We ran MS1 on orthorhombic Fe2 Ga3 Mn1 [Cmmm] and found that its near-Fermi-level density of states (DOS, window half-width ≈ 0.2 eV) is 0.405 states/eV per atom, its DOS spin polarization near EF is -40.38 % and its maximum local spin moment is 3.035 μ_B. We ran DFT-r2SCAN on tetragonal Au1 Cu1 Ga4 La6 [I4/mmm] and found that its mean atomic volume is 26.5 Å³/atom. We ran r²SCAN+SOC on MoPt3 [I4/mmm] and found that its near-Fermi-level density of states (DOS, window half-width ≈ 0.2 eV) is 0.758 states/eV per atom and its mean Fermi velocity ⟨vF⟩ is 4.108 10⁵ m/s. When RhCu4 [I4/mmm] is calculated with PET-MAD-S 1.6 (machine-learned potential), the lowest zone-center optical phonon frequency (negative if imaginary) is 102.6 1/cm. We ran DFT-PBEsol on orthorhombic Sb2 Se3 [Fdd2] (remark: without LO-TO splitting) and found that its ω_max(Γ) is 202 1/cm. In the lab, Sb2 Se3 (Pnma) shows a highest zone-centre phonon of 213 cm⁻¹ (at 300 K, by Raman spectroscopy, on a single crystal). We ran DFT-HSE06 on rhombohedral F6 Hg1 Sn1 [R-3] and found that its calculated minimum vertical band gap is 4.488 eV. When trigonal C1 N1 Ta2 Ti2 [P3m1] is calculated with SOGGA, the mean atomic volume is 12.9 Å³/atom. When hexagonal Cd1 Pd2 Y1 [P6₃/mmc] (under 9 GPa pressure) is calculated with DFT-PBEsol (remark: without LO-TO splitting), the ω_max(Γ) is 206 1/cm. When InGa5As6 [P31m] is calculated with DFT-PBEsol, the polycrystalline P-wave velocity is 4.689 km s⁻¹, the polycrystalline shear wave velocity is 2.686 km s⁻¹ and the θD from the mean sound velocity is 310.3 K. We ran DFT-r2SCAN on Pb6S5 [C2/m] (-1% biaxial strain in the (001) plane) and found that its distance from S to its farthest first-shell neighbor is 2.994 angstrom and its (001) out-of-plane strain is 1.282 %. When CrB-type NbB [Cmcm] (ε_biax = +1.5% in the (010) plane) is calculated with DFT-HSE06 (remark: without LO-TO splitting), the ω_max(Γ) is 559 1/cm. When Cu2CdSiS2TeSe [P1] is calculated with DFT-PBEsol, the polycrystalline P-wave velocity is 4.540 km s⁻¹, the polycrystalline shear wave velocity is 2.260 km s⁻¹ and the θD from the mean sound velocity is 272.0 K.